Computed values

A neutral As vacancy in SnCaAs2O8 in C2/m (48-atom cell, from the pure elements) was studied in DFT-r2SCAN, where its formation energy equals 8.45 eV. A substitutional P impurity at the S site (site 3 of 5) in a sheet of Mo3S5Te (1 in 15) was studied in DFT (LDA), where its net spin moment of the cell equals 0.990 μB and its largest spin moment on one atom equals 0.306 μB. Within PET-OMat-S (machine-learned potential), a substitutional Rb impurity at the Ba site in ZnPtBa in P63/mmc (1 in 8) is found to have a substitution energy of 1.39 eV. A substitutional Zr impurity at the Nb site in RhNb3 in Pm-3n (1 in 24) was studied in DFT-r2SCAN, where its density of states within about 0.4 eV of the Fermi level equals 0.786 states/eV per atom. Within vdW-DF-cx, CuSbSe in Pmn21 (remark: doubtful: it includes the strain energy of another functional's geometry) is found to have a formation energy of -0.04 eV/atom. Within DFT-r2SCAN, a neutral Ta-on-Ti antisite (next to 8 Al and 4 Ti) in Ti4TaAl5 in P2/m (30-atom cell) is found to have a mean outward shift of the defect site's first shell of neighbours of 0.001 Å and a largest shift of a host atom of 0.017 Å. Within DFT-HSE06, rock-salt barium polonide is found to have a lattice constant a of 7.182 Å, a density of 6.209 g/cm³, a mean distance to the nearest neighbour of 3.591 Å and a shortest distance between two atoms of 3.591 Å. Measurements on BaPo (Fm-3m) find a = 7.119 Å and a density of 6.3 g/cm³ (halite type). Sr6Sb3O2 in I4/mmm was studied in AM05 (remark: doubtful: it includes the strain energy of another functional's geometry), where its formation energy equals -1.71 eV/atom. the SnRh3(111) surface in Pm-3m (9.0 Å film) was studied in DFT-r2SCAN, where its surface energy equals 1.41 J/m2. A two-dimensional crystal of InSbO3 in R-3 (2 layers) was studied in r2SCAN+D3(BJ), where its electron effective mass equals 1.27 m_e. the Sc2MgSe(11-20) surface in R-3m (7.2 Å film) was studied in DFT-PBEsol, where its density of states within about 0.2 eV of the Fermi level equals 0.881 states/eV per atom. A substitutional P impurity at the C site in KCN6O2 in P-1 (1 in 4) was studied in DFT-r2SCAN, where its substitution energy equals 1.72 eV. A substitutional vanadium impurity at the Cu site in copper(I) tetracyanoborate in P-43m (1 in 4) was studied in DFT-r2SCAN, where its net spin moment of the cell equals 4 μB. Within DFT-r2SCAN, a substitutional Mo impurity at the vanadium site in CsCl-type RuV (1 in 16) is found to have a lattice constant a of 2.997 Å, a mean distance from the doped site to its 8 nearest neighbours of 2.750 Å and a change in volume per atom of 1.063 %. A substitutional B impurity at the C site (next to 3 Ta and 3 Zr) in TaZr2C2N in P3m1 (1 in 8) was studied in SCAN, where its density of states within about 0.4 eV of the Fermi level equals 0.246 states/eV per atom. The (010) surface of RuPSe in P21/c (8.9 Å film) was studied in PET-OMAD-S (machine-learned potential), where its surface energy equals 1.30 J/m2.